Computed values

Task: estimate the hybrid DFT (HSE06) result for SnHgCs<sub>2</sub>Te<sub>4</sub> (I-42m, no. 121).
Answer: calculated direct band gap 1.89 eV

Task: estimate the r²SCAN+U+rVV10 result for calcite-type manganese carbonate.
Answer: magnetic moment 0.00 Bohr magnetons per atom

Task: estimate the DFT (r2SCAN) result for NiVP (Pnma, no. 62).
Answer: compression modulus 227 GPa

Task: estimate the DFT (r2SCAN) result for NbP (I4<sub>1</sub>md, no. 109).
Answer: ΔH<sub>f</sub> -1.11 eV per atom

Task: estimate the DFT (r2SCAN) result for In<sub>2</sub>NiY (Cmcm, no. 63).
Answer: cell volume per atom 20.6 A^3/atom
Measurements on it find a volume of 20.52 Å³/atom (diffraction).

Q: What does DFT (r2SCAN) give for NaPb2CoO6 (P63/mcm)?
A: The ΔH<sub>f</sub> is -1.20 eV per atom.

Q: What does r²SCAN+rVV10 give for PbBr<sub>3</sub> (Pm-3m, no. 221)?
A: The crystal density is 4.19 g/cc, the formation energy ΔE<sub>cp</sub> relative to the most competing phases is 270 meV/atom, the cohesive energy E<sub>c</sub> is 2.41 eV per atom and the DOS at the Fermi level is 0.35 per eV per atom.

Q: What does r²SCAN+U give for ScCoF<sub>6</sub> (C2, no. 5)?
A: The crystal density is 3.37 g/cc and the formation energy ΔE<sub>cp</sub> relative to the most competing phases is 10 meV/atom.